DFT results

Mg4TeSeS10 (P-1), at 3 GPa by N12-SX -> electronic density of states near the Fermi level (within about 0.4 eV) 0.126 states/eV per atom
ZrV3S5Te3 (P3m1) by rev-vdW-DF2 -> electronic density of states near the Fermi level (within about 0.4 eV) 0.695 states/eV per atom, spin polarization near the Fermi level -14.05 %, maximum site-projected spin moment 0.687 Bohr magnetons
LaTeO (Cmce) by DFT-PBEsol -> electronic density of states near the Fermi level (within about 0.4 eV) 0.215 states/eV per atom
Sn2Cu5S7 (C2), +2.4% biaxial strain parallel to (100) by WC -> electronic density of states near the Fermi level (within about 0.4 eV) 0.369 states/eV per atom, ΔE vs. the undeformed cell 6.177 meV/atom, average in-plane stress (tensile positive) 2.090 GPa
Co9B2Ge4 (I-42m), +1.5% uniaxial strain along [001] by DFT-PBEsol -> electronic density of states near the Fermi level (within about 0.4 eV) 0.864 states/eV per atom, spin polarization near the Fermi level -22.26 %, maximum site-projected spin moment 0.556 Bohr magnetons, ΔE vs. the undeformed cell 1.329 meV/atom, applied uniaxial stress (σ > 0 for tension) 3.273 GPa
ordered Ba2.5Sr0.5LaZn4 (I4/mmm) by r²SCAN+SOC (remark: doubtful) -> electronic density of states near the Fermi level (within about 0.4 eV) 0.805 states/eV per atom
V2TaNbO8 (Cmm2), no spin by r²SCAN+rVV10 -> electronic density of states near the Fermi level (within about 0.4 eV) 0.564 states/eV per atom
Ni3Au4 (I4/mmm), spin-unpolarized by DFT (r2SCAN) -> electronic density of states near the Fermi level (within about 0.4 eV) 1.167 states/eV per atom
In3NAsSb (Cm), ordered, space group Cm, 33% unlike pairs by DFT-PBEsol -> electronic density of states near the Fermi level (within about 0.4 eV) 0.197 states/eV per atom
Sc4GeSe3 (Fmmm) by DFT-PBEsol -> electronic density of states near the Fermi level (within about 0.4 eV) 0.406 states/eV per atom
TaWS5 (C2/c), P = 1.5 GPa by DFT (r2SCAN) -> electronic density of states near the Fermi level (within about 0.4 eV) 0.491 states/eV per atom
Co6Mg3Al2Si (Immm) by hybrid DFT (HSE06) -> electronic density of states near the Fermi level (within about 0.4 eV) 0.206 states/eV per atom
ZrCo6Si6 (P6/mmm), shear strain of +3.38% between the [1-100] and [0001] directions by DFT-PBEsol -> electronic density of states near the Fermi level (within about 0.4 eV) 0.644 states/eV per atom, ΔE vs. the undeformed cell 5.353 meV/atom, τ 4.316 GPa
TaV3Cu2 (Pm) by DFT (LDA) -> electronic density of states near the Fermi level (within about 0.4 eV) 0.913 states/eV per atom
C20H16Br4FeS8Se8 (P-1), -2.4% biaxial strain parallel to (010) by SCAN+rVV10 -> electronic density of states near the Fermi level (within about 0.4 eV) 0.109 states/eV per atom, spin polarization near the Fermi level -38.31 %, maximum site-projected spin moment 3.784 Bohr magnetons
ZrNi6Ge6 (P6/mmm) by DFT (r2SCAN) -> electronic density of states near the Fermi level (within about 0.4 eV) 0.582 states/eV per atom, polycrystalline shear modulus in the Voigt-Reuss-Hill approximation 69.82 GPa, Young's modulus (Voigt–Reuss–Hill average) 183.7 GPa, elastic stiffness c11 231.9 GPa, elastic stiffness c12 121.6 GPa, elastic stiffness c13 106.3 GPa
WTa3Te8 (P-6m2), P = 4 GPa by r²SCAN+rVV10 -> electronic density of states near the Fermi level (within about 0.4 eV) 0.534 states/eV per atom
titanium disulfide (Pa-3) by DFT (LDA) -> electronic density of states near the Fermi level (within about 0.4 eV) 0.648 states/eV per atom, energy relative to the 1T phase 294.2 meV/atom, polycrystalline shear modulus in the Voigt-Reuss-Hill approximation 35.34 GPa, Young's modulus (Voigt–Reuss–Hill average) 96.58 GPa, Hill-averaged Poisson ratio 0.366, longitudinal sound speed in the polycrystalline material 6.791 km s⁻¹
Hg4LaZn (Pmma) by HSE12s -> electronic density of states near the Fermi level (within about 0.4 eV) 0.327 states/eV per atom
In4SiS3 (Cmmm) by DFT (r2SCAN) -> electronic density of states near the Fermi level (within about 0.4 eV) 0.280 states/eV per atom, energy relative to the I4/mmm ordering 32.93 meV/atom
eta-manganese(II) nitride, ferromagnetically ordered by DFT (r2SCAN) -> electronic density of states near the Fermi level (within about 0.4 eV) 0.440 states/eV per atom, spin polarization near the Fermi level 10.42 %, maximum site-projected spin moment 3.537 Bohr magnetons; vs lab value: Mn3N2 (I4/mmm): ordered moment = 3.4 μB (for Mn, 11 K, neutron powder diffraction)
VW3O8 (Pmmn) by DFT-PBEsol -> electronic density of states near the Fermi level (within about 0.4 eV) 0.354 states/eV per atom
RhCo3Ni2Al6 (I4/mmm) by mBEEF -> electronic density of states near the Fermi level (within about 0.4 eV) 0.263 states/eV per atom, spin polarization near the Fermi level 20.47 %, maximum site-projected spin moment 1.114 Bohr magnetons
OsP6O12 (R-3) by rev-vdW-DF2 -> electronic density of states near the Fermi level (within about 0.4 eV) 0.290 states/eV per atom, spin polarization near the Fermi level 30.41 %, maximum site-projected spin moment 1.314 Bohr magnetons
Ca4Al4P4CN3 (I4mm) by DFT (LDA) -> electronic density of states near the Fermi level (within about 0.4 eV) 0.316 states/eV per atom
SrCuZnAs2 (F222), F222-ordered by DFT-PBEsol -> electronic density of states near the Fermi level (within about 0.4 eV) 0.341 states/eV per atom, energy relative to the I-4m2 ordering -0.200 meV/atom
LuScNb2Si2 (Ima2) by OFR2 -> electronic density of states near the Fermi level (within about 0.4 eV) 0.714 states/eV per atom
ordered Ta1.25Nb0.75MnIn (I4mm), P = 7.5 GPa by DFT (r2SCAN) -> electronic density of states near the Fermi level (within about 0.4 eV) 0.619 states/eV per atom
SnTiSe4 (P-42c) by OFR2 -> electronic density of states near the Fermi level (within about 0.4 eV) 0.216 states/eV per atom
titanium(III) oxyfluoride (P41212) by DFT-PBEsol -> electronic density of states near the Fermi level (within about 0.4 eV) 0.605 states/eV per atom, spin polarization near the Fermi level 62.08 %, maximum site-projected spin moment 0.682 Bohr magnetons
ordered Zr0.5Ti0.5MoSi (Pmn21), keeping the HfZrMo2Si2 lattice by r²SCAN+SOC -> electronic density of states near the Fermi level (within about 0.4 eV) 0.484 states/eV per atom
Fe2Ni9Ge (P4/mmm) by optB88-vdW -> electronic density of states near the Fermi level (within about 0.4 eV) 0.899 states/eV per atom, spin polarization near the Fermi level -44.06 %, maximum site-projected spin moment 2.826 Bohr magnetons